GGA-PBEsol gives cubic BN (boron nitride) (F-43m, No. 216) a volume per atom of 5.9 A^3/atom. In the lab, it shows a volume of 5.91 Å³/atom (diffraction).

PBE+D3(BJ) gives monoclinic BiSb3Se2Te4 (Pm, No. 6) a volume per atom of 30.1 A^3/atom.

PBE+D3(BJ) gives orthorhombic Sb2Se3 (antimony(III) selenide) (Pnma, No. 62) a volume per atom of 26.4 A^3/atom. In experiments on it, the volume is 27.09 Å³/atom (diffraction).

GGA-PBEsol gives monoclinic Al4InBN6 (Cm, No. 8) a volume per atom of 10.4 A^3/atom.

LDA gives SnBiSbTe4 (R3m) a volume per atom of 31.9 A^3/atom.

GGA-PBE predicts that Zn2ZrTiO6 (C2/m) has a volume per atom of 12.8 A^3/atom.

PET-OMat-S+D3(BJ) (machine-learned potential) predicts that monoclinic Ti3Ca2O8 (C2/m, No. 12) has a volume per atom of 12.3 A^3/atom.

LDA predicts that monoclinic Ta2ScYO8 (P2, No. 3) has a volume per atom of 11.6 A^3/atom.

GGA-PBEsol gives orthorhombic PtTiSi2 (Pmn21, No. 31) a volume per atom of 14.2 A^3/atom.

GGA-PBEsol gives cubic CsPbBr3 (Pm-3m) a volume per atom of 40.5 A^3/atom. Measurements on it find a volume of 40.45 Å³/atom (diffraction).

PET-MAD-S 1.6 (machine-learned potential) gives delta′-Al3Li a volume per atom of 16.0 A^3/atom.

GGA-PBE gives Pt2Si3 (P63/mmc) a volume per atom of 16.2 A^3/atom.